## chalcopyrite cadmium tin diarsenide, ε_biax = -1% in the (100) plane
hybrid DFT (HSE06) results
calculated minimum vertical band gap: 0.296 eV
energy relative to the unstrained structure: 1.435 meV/atom
mean biaxial stress (tension positive): -0.773 GPa
experiment: unstrained CdSnAs2 (I-42d): band gap = 0.27 eV (300 K, reflectance spectra)

## Ga2AlN3 (space group I-4m2, no. 119), at 5 GPa
GW (G₀W₀@r2SCAN) results
calculated minimum vertical band gap: 4.246 eV
experiment: Ga2AlN3 (alloy, P63mc): band gap = 4.09 eV (film, photoluminescence peak)

## K4H3F (space group I4/mmm), at 6 GPa
HISS results
calculated minimum vertical band gap: 5.395 eV

## ordered Ga0.5Al0.5BN2 (space group R3m, no. 160)
r2SCAN-L results
calculated minimum vertical band gap: 3.672 eV

## CaGe2O5 (space group P-1, no. 2), ε_biax = +2% in the (100) plane
hybrid DFT (HSE06) results
calculated minimum vertical band gap: 4.273 eV
mean biaxial stress (tension positive): 5.729 GPa

## BeZn3S2Se2 (space group Cmm2, no. 35)
hybrid DFT (HSE06) results
calculated minimum vertical band gap: 3.269 eV

## GeClI (space group Pnma, no. 62)
hybrid DFT (HSE06) results
calculated minimum vertical band gap: 3.243 eV

## InGa5Sb6 (space group R3, no. 146)
mBJ results
calculated minimum vertical band gap: 0.526 eV

## corundum-type indium sulphide, +1% biaxial (10-10) strain at constant perpendicular cell length
DD-r2SCANH results
calculated minimum vertical band gap: 1.808 eV
experiment: unstrained In2S3 (β, tetragonal, spinel type, I41/amd): smallest direct gap = 2.03 eV

## BeAg2TiSe4 (space group I-42m, no. 121), keeping the BeAg2TiS4 lattice
hybrid DFT (HSE06) results
calculated minimum vertical band gap: 1.803 eV

## GaAsO4 (gallium(III) arsenate) (space group Cmmm, no. 65)
ωB97X results
calculated minimum vertical band gap: 7.942 eV

## akimotoite (MgSiO3) (space group R-3), +4.5% shear strain between [11-20] and [0001]
DD-RSH-CAM results
calculated minimum vertical band gap: 10.47 eV
experiment: unstrained MgSiO3 (enstatite, Pbca): band gap = 8.8 eV (300 K, normal-incidence specular reflectance)

## ordered BaSe0.5Te0.5 (space group P4/mmm, no. 123)
hybrid DFT (HSE06) results
calculated minimum vertical band gap: 2.503 eV
energy relative to the R-3m phase: 23.68 meV/atom

## zincblende gallium(III) antimonide
HISS results
calculated minimum vertical band gap: 1.145 eV
experiment: band gap = 0.7 eV (zincblende, 300 K)

## ordered In0.5Al0.5N (space group Pmn2_1, no. 31), uniaxially strained by -1.6% along [010]
hybrid DFT (HSE06) results
calculated minimum vertical band gap: 2.294 eV
experiment: In0.5Al0.5N (alloy, wurtzite, P63mc): optical gap = 2.56 eV (film, sputtered on sapphire, degenerate n-type 10^20-10^21 cm-3, Burstein-Moss shifted)

## CaGaH5 (space group P2_1, no. 4)
AK13 results
calculated minimum vertical band gap: 4.837 eV